Crystal, Symmetry, System, Theory, Remark, Ionization energy [eV], lab value
YAlN2, R-3m, "(11-20) surface, 9.6 Å film", revTPSS, -, 3.2, -
ordered Sn0.5Ge0.25Si0.25(110) surface, "C2/m, no. 12", "18.3 Å film, hydrogen-capped", revPBE, -, 4.3, -
Hf3S4Se2, -, two-dimensional (2D) nanosheet, MS2, -, 6.2, -
La2O2Te(101) surface, "I4/mmm, no. 139", 11.8 Å film, DFT (PBE), -, 2.7, -
2H-WS2, "P63/mmc, no. 194", "two-dimensional (2D) nanosheet, 2 layers", r2SCAN+D3(BJ), -, 5.5, "WS2 (R3m): ionisation energy 5.74 eV (film, 1 layer)"
Zn2CdMgO4(010) surface, "Amm2, no. 38", 8.0 Å film, r2SCAN0+D4, -, 6.1, -
PtZrSe2Te2, "Pm, no. 6", "two-dimensional (2D) nanosheet, 1 layer", PBE+D3(BJ), doubtful, 4.8, -
α-CsCl, Pm-3m, "(110) surface, 8.4 Å film", r2SCAN meta-GGA, -, 5.6, CsCl (Pm-3m): ionisation energy 7.71 eV (photoelectric threshold)
LiOH, -, "neutral V_H in a sheet, 24-atom cell", r2SCAN meta-GGA, doubtful, 5.7, -
BP, -, two-dimensional (2D) nanosheet, DFT (PBE), -, 5.2, -
GeBi2S2Te2, "R3m, no. 160", "two-dimensional (2D) nanosheet, 2 layers", HSEsol, doubtful, 5.4, -
zincblende InP(110) surface, -, 8.4 Å film, DFT (PBE), -, 5.2, "ionisation energy 5.85 eV ((110) face, photoemission)"
HfSiC2(11-20) surface, "R3m, no. 160", 6.6 Å film, DFT (PBE), -, 3.8, -
Bi2Sb2SeTe5, -, two-dimensional (2D) nanosheet, DFT (PBE), doubtful, 5.0, -
Zn2Na2S3(010) surface, "P21/c, no. 14", 7.1 Å film, HSE06@PBE, -, 5.6, -
α-GeTe(11-20) surface, "R3m, no. 160", 12.7 Å film, DFT (PBEsol), -, 4.8, -
ordered AlP0.8As0.2(11-20) surface, "R3m, no. 160", 7.9 Å film, LAK, -, 6.0, -
ordered Mg0.2Zn0.8S, -, "(11-20) thin film, about 8 Å thick (on the ordered crystal's own axes)", PBE+D3(BJ), -, 6.2, -
ZnCd3MgTe5(11-20) surface, "R3m, no. 160", 6.8 Å film, DFT (PBEsol), -, 5.3, -
HfTiO4, C2/m, "(100) surface, 18.3 Å film", PBE+U, -, 5.4, -
ordered Mg0.5Zn0.5O(110) surface, "P4/mmm, no. 123", 4.2 Å film, HSE06@PBE, -, 5.9, -
tetragonal HfO2(100) surface, -, 14.2 Å film, DFT (PBE), -, 5.6, -
Si5C3, -, two-dimensional (2D) nanosheet, r2SCAN meta-GGA, -, 5.0, -
Tl2BiSbSe4, C2/m, "(010) surface, 4.2 Å film", DFT (PBEsol), -, 4.9, -